Simulation summary

With PET-OMat-S (machine-learned potential), we obtain for RbNiCl3 (P63/mmc) (remark: without LO-TO splitting) a top optical phonon of 269 cm⁻¹. With SevenNet-l3i5 (machine-learned potential), we obtain for BaAl2HfO6 (I-42m) (remark: without LO-TO splitting) a top optical phonon of 672 cm⁻¹. Calculations on a sheet of platinum(IV) selenide (+3% in-plane biaxial strain) with DFT (r2SCAN) (remark: without LO-TO splitting) yield a top optical phonon of 227 cm⁻¹. Calculations on Ag₂InGaSe₄ (No. 40) with MACE-MPA-0 (machine-learned potential) (remark: without LO-TO splitting) yield a top optical phonon of 225 cm⁻¹. With PBE+D3, we obtain for B₂PN (No. 115) (-2.4% equibiaxial strain in (001)) (remark: without LO-TO splitting) a top optical phonon of 941 cm⁻¹. Calculations on CuAu-ordered copper indium disulfide (No. 115) with PET-OMAD-S (machine-learned potential) (remark: without LO-TO splitting) yield a top optical phonon of 298 cm⁻¹. In the lab, CuInS2 (I-42d) shows a highest zone-centre phonon of 328 cm⁻¹ (infrared spectroscopy). With PET-OMat-S (machine-learned potential), we obtain for Y₃ScHg₄ (No. 229) (remark: without LO-TO splitting) a top optical phonon of 154 cm⁻¹. Calculations on GaAlB₂N₄ (No. 156) with PET-MAD-S 1.6 (machine-learned potential) (remark: without LO-TO splitting) yield a top optical phonon of 1225 cm⁻¹. Calculations on zinc blende mercuric selenide (No. 216) (+3% equibiaxial strain in (001)) with Stillinger-Weber (force field) (remark: without LO-TO splitting) yield a top optical phonon of 212 cm⁻¹. In experiments on unstrained HgSe (F-43m), the highest zone-centre phonon is 133 cm⁻¹ (90 K, Raman scattering). Calculations on zinc blende SiGe (-2.25% equibiaxial strain in (001)) with DFT (PBE) (remark: without LO-TO splitting) yield a top optical phonon of 412 cm⁻¹. In experiments on Si0.5Ge0.5 (diamond-type random alloy, Fd-3m), the highest zone-centre phonon is 490 cm⁻¹ (film, 300 K, Raman scattering). Calculations on rock salt titanium monocarbide (No. 225) (uniaxial [001] strain of +1%) with GFN1-xTB (tight binding) (remark: without LO-TO splitting) yield a top optical phonon of 389 cm⁻¹. Calculations on AlBN₂ (No. 115) (-3.6% equibiaxial strain in (001)) with DFT (LDA) (remark: without LO-TO splitting) yield a top optical phonon of 1004 cm⁻¹. With DFT (r2SCAN), we obtain for HgTe (P3221) (remark: without LO-TO splitting) a top optical phonon of 176 cm⁻¹. When HgTe (zinc blende, F-43m) is measured, the highest zone-centre phonon is 116 cm⁻¹ (film, 1.5 K, resonant Raman scattering). With optB88-vdW, we obtain for LaYO3 (P3m1) (remark: without LO-TO splitting) a top optical phonon of 490 cm⁻¹. Calculations on rock-salt LaP (Fm-3m) (+3% biaxial strain in the (001) plane) with PET-OMAD-S (machine-learned potential) (remark: without LO-TO splitting) yield a top optical phonon of 185 cm⁻¹. Calculations on V2CoIrSi8 (R3m) with PET-OMat-S (machine-learned potential) (remark: without LO-TO splitting) yield a top optical phonon of 392 cm⁻¹.